Within PBE, AuCd4Rh (I422) (remark: doubtful: the k-mesh, or the interpolation on it, may be too coarse) is found to have a DOS within ~0.2 eV of E_F of 0.221 states/eV per atom.
Within PBE, B6Ni20V3 (Fm-3m) is found to have a cell volume per atom of 9.8 Å^3/atom.
ordered GaP0.4As0.6 (R3m) was studied in PBEsol, where its E_f equals -0.34 eV/atom.
BiNbO4 (Cmmm) was studied in MACE-MPA-0 (machine-learned potential), where its modulus of rigidity (Hill average) equals 57.59 GPa, its VRH-averaged elastic modulus E equals 154.1 GPa, its polycrystalline Poisson's ratio ν (Hill average) equals 0.338, its longitudinal sound velocity v_l (polycrystalline) equals 5.841 km/s, its aggregate shear-wave velocity V_S equals 2.892 km/s and its θ_D from the mean sound velocity equals 394.5 K.
Within LDA, A15 AuTa3 is found to have a DOS within ~0.2 eV of E_F of 1.492 states/eV per atom.
PbSi4C5 (R3m) was studied in GFN1-xTB (tight binding), where its m_e* equals 0.73 mₑ.
Within PBEsol, O2Sn (P3221) is found to have an E_f of -1.35 eV/atom. When O2Sn (rutile, P42/mnm) is measured, the formation enthalpy is -138.8 kcal/mol.
Within PBEsol, HfTi3NbN5 (R3m) is found to have an E_f of -1.80 eV/atom.
Within PBEsol, CHfNZr (P4/mmm) (under 1.5 GPa) is found to have a lowest zone-center optical phonon frequency (negative if imaginary) of 188.3 cm⁻¹.
Within PET-MAD-S 1.6+D3(BJ) (machine-learned potential), cristobalite-type GeO2 (P41212) is found to have a cell volume per atom of 14.2 Å^3/atom. Experiment gives GeO2 (P42/mnm) a volume of 9.20 Å³/atom (diffraction).
Within EAM (force field), Co5Fe2Ni (P4/mmm) is found to have a modulus of rigidity (Hill average) of 53.72 GPa, a VRH-averaged elastic modulus E of 145.1 GPa, a single-crystal elastic constant C11 of 266.0 GPa, a single-crystal elastic constant C12 of 70.58 GPa, a single-crystal elastic constant C13 of 150.2 GPa and a single-crystal elastic constant C33 of 180.8 GPa.
FePt (Pm-3m) (on the lattice of FeCo) was studied in LDA, where its net spin moment equals 1.03 μ_B/atom. Experimentally, unstrained FePt (P4/mmm) has a saturation moment per atom of 1.7 μB (magnetization).
Within PBEsol, In5PAs2Sb2 (Cm) (-3.6% biaxial strain in the (010) plane) is found to have a maximum first-shell As–neighbour separation r_max of 2.644 angstrom and an out-of-plane strain normal to (010) of 2.956 %.
Within r2SCAN, ordered Ta0.5Nb0.5As (Pm) is found to have a density of 8.783 g/cc, a mean NN distance of 2.524 angstrom, a unit-cell edge length a of 6.481 angstrom, a b-axis length of 3.305 angstrom, a unit cell dimension c of 11.22 angstrom and a lattice parameter β (conventional cell) of 90.02 °.
Within PBEsol, FeMnNiPt (Pmm2) is found to have a DOS within ~0.4 eV of E_F of 0.987 states/eV per atom and a largest atomic spin magnetic moment of 3.419 Bohr magnetons.
Within PBE, NNb (I41md) (-2% (100) biaxial strain) is found to have a cell volume per atom of 10.6 Å^3/atom. In experiments on unstrained NNb (Fm-3m), the volume is 10.47 Å³/atom (diffraction).
Co2Fe3Ni7 (P-4m2) (+2.4% (001) biaxial strain) was studied in PBEsol, where its unit-cell edge length a equals 3.585 angstrom, its unit cell dimension c equals 10.06 angstrom, its density equals 8.944 g/cc, its mean NN distance equals 2.446 angstrom, its shortest bond length from Co to its first coordination sphere equals 2.440 angstrom and its maximum first-shell Co–neighbour separation r_max equals 2.535 angstrom.
O2Ti(B) (C2/m) (-1.5% (001) biaxial strain) was studied in GFN1-xTB (tight binding) (remark: doubtful), where its m_e* equals 2.27 mₑ. In the lab, unstrained TiO2 (anatase, I41/amd) shows an electron mass of 1 m_e (single crystal).
Within r2SCAN, AgCl6Cs2Sb double perovskite (Fm-3m) is found to have an E_f of -1.51 eV/atom.
Within LDA, ordered RbCuCl1.5Br1.5 (Cm) (lattice parameters set to Cs2Cu2Cl3Br3 values) (remark: doubtful) is found to have a net spin moment of 0.00 μ_B/atom.
Within PET-OMAD-S (machine-learned potential), ordered GaP0.25Sb0.75 (Cm) is found to have an E_f of -0.15 eV/atom.
Within PBE, FePtSi4 (R-3m) is found to have an E_f of -0.40 eV/atom.
Within PBEsol, Fe3Mn (Pmm2) (-1.6% (010) biaxial strain) is found to have a maximum first-shell Mn–neighbour separation r_max of 2.413 angstrom and an out-of-plane strain normal to (010) of 0.768 %.
HfMg2O6Si (R3) was studied in MACE-MPA-0 (machine-learned potential), where its modulus of rigidity (Hill average) equals 87.67 GPa, its VRH-averaged elastic modulus E equals 219.7 GPa, its single-crystal elastic constant C11 equals 319.2 GPa, its single-crystal elastic constant C12 equals 116.8 GPa, its single-crystal elastic constant C13 equals 63.51 GPa and its single-crystal elastic constant C33 equals 236.1 GPa.
Within PBE, FeB-type BTi (+1% (100) biaxial strain) is found to have a DOS within ~0.2 eV of E_F of 0.527 states/eV per atom, a strain energy E_s of 3.080 meV/atom and a mean in-plane normal stress in the tension-positive convention of 4.538 GPa.
Within MACE-MPA-0 (machine-learned potential), In3GaAs3Bi (Amm2) is found to have a lowest zone-center optical phonon frequency (negative if imaginary) of 25.45 cm⁻¹.
Within PBEsol, CoCuFe (P3m1) is found to have a net spin moment of 1.18 μ_B/atom.
Within GFN1-xTB (tight binding), beta-Ga2O3 (+1.5% (010) biaxial strain) is found to have a cell volume per atom of 11.4 Å^3/atom. Measurements on unstrained Ga2O3 (C2/m) find a volume of 10.44 Å³/atom (273 K, diffraction).
Hf5CN4 (R-3m) was studied in PBE (remark: doubtful: it includes the strain energy of another functional's geometry), where its E_f equals -1.70 eV/atom.
fcc Pt was studied in GFN1-xTB (tight binding), where its single-crystal elastic constant C11 equals 198.0 GPa, its single-crystal elastic constant C12 equals 188.0 GPa and its single-crystal elastic constant C44 equals -15.83 GPa. Experimentally, it has a C11 of 346.7 GPa (fcc, 298 K), a C12 of 251 GPa (fcc) and a C44 of 76.5 GPa (single crystal, 300 K).
Within PBE+D3(BJ), ordered RuBr1.5I1.5 (Amm2) is found to have a DOS within ~0.2 eV of E_F of 0.770 states/eV per atom.
Cs2SnI6 (Fm-3m) (-2.25% uniaxial strain along [111]) was studied in HSE06@PBE, where its calculated band gap equals 0.92 eV.